crystal, symmetry, case, functional, remark, result, experimental value
LaNbC2, R-3m, on the lattice of YNbC2, LDA+U, -, total density of states (TDOS) at E_F 0.177 states/eV per atom; average electron speed at the Fermi level 4.818 10⁵ m/s, -
TaZrSi2, #166, -, r2SCAN, -, total density of states (TDOS) at E_F 0.562 states/eV per atom; average electron speed at the Fermi level 5.109 10⁵ m/s, -
NbSeTe, R3m, -, r2SCAN+rVV10, -, total density of states (TDOS) at E_F 0.875 states/eV per atom; average electron speed at the Fermi level 2.883 10⁵ m/s, -
YB6, #221, -, PBEsol, -, total density of states (TDOS) at E_F 0.118 states/eV per atom; G_H 79.39 GPa; polycrystalline Young's modulus (Hill) 207.2 GPa; C11 470.5 GPa; C12 30.44 GPa; C44 33.49 GPa, Young's modulus = 383 GPa
Cs2ZrF4I2, #123, at the lattice parameters of Cs2ZrF4Br2, r2SCAN, -, total density of states (TDOS) at E_F 0.395 states/eV per atom, -
ErNbC2, #166, -, r2SCAN, -, total density of states (TDOS) at E_F 1.433 states/eV per atom; average electron speed at the Fermi level 1.035 10⁵ m/s; near-E_F spin polarization -90.29 %; largest local spin magnetic moment μ_spin 2.949 μB, -
Ge2VPS5, #156, -, LDA, -, total density of states (TDOS) at E_F 0.668 states/eV per atom; near-E_F spin polarization 69.37 %; largest local spin magnetic moment μ_spin 1.707 μB, -
EuZrC4, #12, -, PBEsol, -, total density of states (TDOS) at E_F 0.365 states/eV per atom; near-E_F spin polarization 41.34 %; largest local spin magnetic moment μ_spin 6.361 μB, -
Ti2Fe4SnC, #123, -, WC, -, total density of states (TDOS) at E_F 0.193 states/eV per atom, -
PtNiSi2, #26, biaxially strained by -1.5% in the (001) plane, RPBE, -, total density of states (TDOS) at E_F 0.234 states/eV per atom, -
PdPtGeSi, #6, external pressure of 5 GPa, PBE, -, total density of states (TDOS) at E_F 0.249 states/eV per atom, -
β-MnO2, -, "+2.4% (001) biaxial strain, out-of-plane dimension fixed", PW91, -, total density of states (TDOS) at E_F 0.255 states/eV per atom; largest local spin magnetic moment μ_spin 2.422 μB, "unstrained MnO2 (rutile, P42/mnm): ordered moment = 2.34 μB (for Mn, neutron scattering)"
Ti2Se3Te, P3m1, "+1% biaxial strain in the (0001) plane, other dimensions held", LDA, -, total density of states (TDOS) at E_F 0.470 states/eV per atom; energy relative to the unstrained structure 1.744 meV atom⁻¹; mean biaxial stress (tension positive) 1.357 GPa, -
HfWSi4, #22, -, PBEsol, -, total density of states (TDOS) at E_F 0.279 states/eV per atom, -
ordered Ba0.5Ca0.5NbO3, #123, -, WC, -, total density of states (TDOS) at E_F 0.263 states/eV per atom, -
LiAg3, P63/mmc, +1% biaxial strain in the (0001) plane, MS2, -, total density of states (TDOS) at E_F 0.312 states/eV per atom, -
CoNiSi, #216, -, LDA, -, total density of states (TDOS) at E_F 1.495 states/eV per atom; average electron speed at the Fermi level 1.943 10⁵ m/s; near-E_F spin polarization -57.80 %; largest local spin magnetic moment μ_spin 0.812 μB, -
Pb2CGe, #160, -, PBE, -, total density of states (TDOS) at E_F 0.254 states/eV per atom; average electron speed at the Fermi level 8.111 10⁵ m/s, -
Pt3Cd4, C2/m, -, r2SCAN, -, total density of states (TDOS) at E_F 0.372 states/eV per atom, -
SnPbGe2, #115, [001] axis strained uniaxially by -1%, PBE, "doubtful: the k-mesh, or the interpolation on it, may be too coarse", total density of states (TDOS) at E_F 0.103 states/eV per atom, -
rock-salt YS, Fm-3m, -, vdW-DF2, -, total density of states (TDOS) at E_F 0.524 states/eV per atom; average electron speed at the Fermi level 7.876 10⁵ m/s, -
dhcp Al, -, -, PBEsol, doubtful, total density of states (TDOS) at E_F 0.390 states/eV per atom; average electron speed at the Fermi level 11.79 10⁵ m/s, -
ZrTa3C4, Pmmm, -, optB86b-vdW, "doubtful: the k-mesh, or the interpolation on it, may be too coarse", total density of states (TDOS) at E_F 0.359 states/eV per atom, -
ZrZn2, #227, at the lattice parameters of TaZn2, optB88-vdW, -, total density of states (TDOS) at E_F 1.352 states/eV per atom, -
Sn2Ga2Te5, #164, -, LDA, doubtful, total density of states (TDOS) at E_F 0.521 states/eV per atom, -
WTiCN, #164, biaxially strained by +1.5% in the (0001) plane, r2SCAN, -, total density of states (TDOS) at E_F 0.634 states/eV per atom, -
MoP, #194, biaxially strained by +1% in the (0001) plane, rev-vdW-DF2, -, total density of states (TDOS) at E_F 0.446 states/eV per atom; average electron speed at the Fermi level 5.761 10⁵ m/s; energy relative to the unstrained structure 3.156 meV atom⁻¹; mean biaxial stress (tension positive) 3.455 GPa, -
TbAs, Fm-3m, -, SCAN, -, total density of states (TDOS) at E_F 0.064 states/eV per atom; near-E_F spin polarization 81.92 %; largest local spin magnetic moment μ_spin 5.882 μB, "ordered moment = 7.7 μB (powder, for Tb, neutron diffraction)"
Heusler MgNi2In, Fm-3m, +1.5% biaxial strain in the (001) plane, AM05, -, total density of states (TDOS) at E_F 0.581 states/eV per atom; average electron speed at the Fermi level 5.929 10⁵ m/s; energy relative to the unstrained structure 1.535 meV atom⁻¹; mean biaxial stress (tension positive) 1.288 GPa, -
Ni2GeSi, Pmc21, -2.4% uniaxial strain along [100], RPBE, -, total density of states (TDOS) at E_F 0.306 states/eV per atom, -
ZnSiPAs, #160, biaxially strained by -1% in the (0001) plane, PBEsol, -, total density of states (TDOS) at E_F 0.295 states/eV per atom; average electron speed at the Fermi level 4.481 10⁵ m/s, -
YSc2N3, #164, -, LDA, -, total density of states (TDOS) at E_F 0.023 states/eV per atom, -